{"compound": "body-centered cubic Rb", "method": "r2SCAN+rVV10", "cell length a [angstrom]": 5.683, "experimental value": "a = 5.605 Å (bcc)"}
{"compound": "FeB-type YPt", "space_group": "Pnma", "method": "B3LYP", "cell length a [angstrom]": 7.140, "length of lattice vector b [angstrom]": 4.549, "cell parameter along the c axis [angstrom]": 5.646}
{"compound": "CuH", "space_group": "P6_3mc", "method": "r2SCAN+D4", "cell length a [angstrom]": 2.822, "cell parameter along the c axis [angstrom]": 4.525, "experimental value": "a = 2.89, c = 4.61 Å (wurtzite, X-ray and neutron diffraction)"}
{"compound": "Y-124 (Cu4YBa2O8)", "method": "SCAN", "cell length a [angstrom]": 3.851, "length of lattice vector b [angstrom]": 27.000, "cell parameter along the c axis [angstrom]": 3.854, "experimental value": "a = 3.868, b = 27.15, c = 3.834 Å (11 K, diffraction, on the paper's own axes)"}
{"compound": "ZnCu2SiS4", "space_group": "Pmn2_1", "method": "GGA-PBE", "cell length a [angstrom]": 7.384, "length of lattice vector b [angstrom]": 6.466, "cell parameter along the c axis [angstrom]": 6.164, "experimental value": "a = 7.437, b = 6.4, c = 6.139 Å (single crystal, 296 K, single-crystal X-ray diffraction, on the paper's own axes)"}
{"compound": "RbSb", "space_group": "P2_12_12_1", "method": "GGA-PBEsol", "cell length a [angstrom]": 7.198, "length of lattice vector b [angstrom]": 7.296, "cell parameter along the c axis [angstrom]": 12.737, "experimental value": "a = 7.315, b = 7.197, c = 12.815 Å (on the paper's own axes)"}
{"compound": "YTe3", "space_group": "Cmcm", "method": "revTPSS", "cell length a [angstrom]": 4.306, "length of lattice vector b [angstrom]": 25.630, "cell parameter along the c axis [angstrom]": 4.311}
{"compound": "Na2ZnGe2S6", "space_group": "Cc", "method": "BLYP", "remark": "it relaxed far from the starting structure", "cell length a [angstrom]": 7.585, "length of lattice vector b [angstrom]": 12.816, "cell parameter along the c axis [angstrom]": 12.223, "crystallographic angle β [deg]": 104.23}
{"compound": "ZnEr2BaO5", "space_group": "Pnma", "method": "HSEsol", "cell length a [angstrom]": 12.104, "length of lattice vector b [angstrom]": 5.606, "cell parameter along the c axis [angstrom]": 6.939, "experimental value": "a = 12.298, b = 5.694, c = 7.045 Å (diffraction, on the paper's own axes)"}
{"compound": "KInTe2O6", "space_group": "Pnma", "method": "HSEsol", "cell length a [angstrom]": 13.193, "length of lattice vector b [angstrom]": 5.809, "cell parameter along the c axis [angstrom]": 8.217, "experimental value": "a = 13.304, b = 5.834, c = 8.251 Å (298 K, diffraction, on the paper's own axes)"}
{"compound": "RuGa2", "space_group": "Fddd", "method": "HSE06+D3", "cell length a [angstrom]": 4.657, "length of lattice vector b [angstrom]": 8.027, "cell parameter along the c axis [angstrom]": 8.599, "experimental value": "a = 8.19, c = 8.712 Å (orthorhombic TiSi2 type, ceramic, powder XRD, on the paper's own axes)"}
{"compound": "CaTa2O6", "space_group": "Pnma", "method": "HSE06+D3", "cell length a [angstrom]": 11.008, "length of lattice vector b [angstrom]": 7.453, "cell parameter along the c axis [angstrom]": 5.317, "experimental value": "a = 11.068, b = 7.505, c = 5.378 Å (diffraction, on the paper's own axes)"}
{"compound": "CdGdCsSe3", "space_group": "Cmcm", "method": "GGA-PBE", "cell length a [angstrom]": 4.343, "length of lattice vector b [angstrom]": 16.337, "cell parameter along the c axis [angstrom]": 11.289, "experimental value": "a = 4.278, b = 15.832, c = 11.155 Å (153 K, diffraction, on the paper's own axes)"}
{"compound": "Zr5Sn3", "space_group": "P63/mcm", "method": "optB86b-vdW", "cell length a [angstrom]": 8.483, "cell parameter along the c axis [angstrom]": 5.758, "experimental value": "a = 8.461, c = 5.777 Å (hexagonal Mn5Si3-type, powder XRD Rietveld refinement)"}
{"compound": "orthorhombic CaH2", "method": "optB86b-vdW", "cell length a [angstrom]": 5.844, "length of lattice vector b [angstrom]": 3.539, "cell parameter along the c axis [angstrom]": 6.731, "experimental value": "a = 5.925, b = 3.581, c = 6.776 Å (diffraction, on the paper's own axes)"}
{"compound": "tetragonal BaC2", "space_group": "I4/mmm", "method": "optB86b-vdW", "cell length a [angstrom]": 4.333, "cell parameter along the c axis [angstrom]": 7.204, "experimental value": "a = 4.39, c = 7.04 Å (tetragonal CaC2 type)"}